Simulation summary

| compound | space group | case | experiment | functional | calculated energy gap [eV] |
|---|---|---|---|---|---|
| BaSrTi₂O₆ | Fm3̄m | - | BaSrTi2O6 (alloy, Pm-3m): band gap = 3.46 eV (film, optical absorption edge) | PBE0 | 4.05 |
| Ta₆C₂N | P312 | - | - | r2SCAN | 0.00 |
| GaAlO₃(112̄0) | R3c | 9.8 Å thin film | GaAlO3 (alloy, R-3c): band gap = 6.45 eV (film, XPS energy-loss onset) | HSE06@PBE | 3.97 |
| alpha-Ti(0001) | P6₃/mmc | 4.6 Å thin film | bulk Ti (P63/mmc): band gap = 0 eV (a metal, no gap) | MS2 | 0.00 |
| ZnCdIn₄O₈ | F4̄3m | - | - | PBE+D3(BJ) | 0.99 |
| InAl2N3 | Cmc21 | (110) surface, 9.8 Å film | - | r2SCAN | 2.02 |
| Li₂AlGaC₂ | P4̄m2 | - | - | HSE06@PBE | 1.63 |
| orthorhombic LaRhO₃(001) | - | 10.9 Å thin film | bulk LaRhO3 (Pnma): band gap = 1.35 eV | r2SCAN | 0.45 |